Calculated properties

Ti4NbOs2Cu in P4/mmm, tetragonal by LDA → magnetic moment 0.00 μB/atom
MgB2O4 in C2 by r2SCAN0 → formation energy -2.78 eV/atom
Ti3RhN in Cmcm, orthorhombic by GGA-PBEsol → magnetic moment 0.00 μB/atom
Ba2MnScO5 in Pbam, orthorhombic by r2SCAN+U → largest atomic moment 3.29 μB, magnetisation 0.00 T, lead of parallel spins over the best other order -10 meV per magnetic atom
sodium yttrium sulfide in C2/m, monoclinic by r²SCAN → volume 22.3 Å³/atom [experiment: NaYS2 (R-3m): volume 22.49 Å³/atom (302 K, diffraction)]
LiRhGa2 in Fm-3m, cubic by r²SCAN → mean binding energy of the Li 0.83 eV per atom, swelling with the Li, against the emptied crystal 10.9 %, mean voltage for removing all the Li 0.83 V, energy above rivals with all the Li removed 81 meV per atom, energy above rivals once emptied of Li 81 meV per atom
LaAc3Fe4O12 in Pm, transition: Néel by r²SCAN → energy of disordered spins above the order 147 meV per spin, share of their size that disordered spins keep 102 %, change of pressure as the spins disorder 0.8 GPa
Fr2HfCl6 in I4/mmm, tetragonal by HSEsol → volume 46.1 Å³/atom
manganese tribromide in P-31m, trigonal by r2SCAN+rVV10 → largest atomic moment 3.91 μB, magnetisation 0.43 T, size of the spin polarisation at Fermi level 100 %, lead of parallel spins over the best other order 4 meV per magnetic atom
B2 rubidium chloride by GW (G0W0@r2SCAN) → calculated band gap 8.32 eV [experiment: RbCl (NaCl structure, Fm-3m): band gap 8.5 eV]
RuCuZn2 in Fm-3m, cubic by r²SCAN → formation energy -0.05 eV/atom
KInS2 in R-3m, rhombohedral by r²SCAN → calculated band gap 2.51 eV
SrHgSiTe4 in C2, monoclinic by HSE → calculated band gap 0.87 eV
BaMg2 in Fd-3m, cubic by r²SCAN → formation energy -0.08 eV/atom [experiment: BaMg2 (Laves phase, P63/mmc): formation enthalpy -6.4 kJ/mol]
MnB4O6N in I-4m2, tetragonal by r²SCAN → magnetic moment 0.33 μB/atom
BaCaTh2O6 in Pmc21 by r2SCANh → calculated least direct gap 5.49 eV, calculated band gap with spin-orbit coupling 5.07 eV, density 7.22 g/cm³, energy above competing phases 119 meV/atom
Na2RuO3 in C2/m, monoclinic by r²SCAN → calculated least direct gap 0.65 eV
NaTl-type LiZn by r²SCAN → density 4.24 g/cm³, cohesive energy 1.73 eV/atom, states at Fermi level 0.29 per eV per atom
GdPt2HgIn6 in I4/mmm, tetragonal by r²SCAN → volume 22.8 Å³/atom
Li2Tl2SnTe4 in Fmm2, orthorhombic by HSE → calculated band gap 1.14 eV
ZnMn4O5 in I-4, tetragonal by r2SCAN+U → volume 13.0 Å³/atom
RbMnCl4 in P-1, triclinic by r2SCAN+U+rVV10 → magnetic moment 0.67 μB/atom
Ni6Ga2B in Fm-3m, cubic by GGA-PBE → density 8.33 g/cm³, energy above competing phases 8 meV/atom, cohesive energy 4.78 eV/atom, states at Fermi level 0.58 per eV per atom
Sr2ScO3Cl in P4/nmm by r2SCAN+rVV10 → bulk modulus 86 GPa
CsBaTa2S6 in C2, monoclinic by r2SCAN with spin-orbit coupling → spin splitting at the valence edge in r2SCAN 5 meV, spin splitting at the conduction edge in r2SCAN 3 meV, Rashba coefficient of the conduction edge in r2SCAN 0.16 eV Å, share of the conduction edge's spins on one axis in r2SCAN 59 %, overall share of the conduction edge's spins on one axis in r2SCAN 59 %
KNb(BO3)2 in R-3, rhombohedral by r2SCAN+rVV10 → bulk modulus 66 GPa
CuMn2S3 in Cc by r²SCAN → density 3.80 g/cm³, cohesive energy 4.02 eV/atom, states at Fermi level 0.542 per eV per atom
Cs2TiVCl6 in P-3m1, trigonal by r2SCAN+rVV10 → volume 26.8 Å³/atom
Tl3WO3F3 in R-3, rhombohedral by r2SCAN+rVV10 → volume 17.8 Å³/atom
ScTiNi2Sn in P4/mbm, tetragonal by r²SCAN → shear modulus 60.3 GPa, Young's modulus 156 GPa
Ni2PdO3 in P-3m1, trigonal, transition: Néel by PBE force theorem, mean field → mean-field Néel temperature by the force theorem 758 K
GdAgTiO4 in Pnma, orthorhombic by r2SCAN+U (remark: the magnetic order is undecided) → magnetic moment 0.00 μB/atom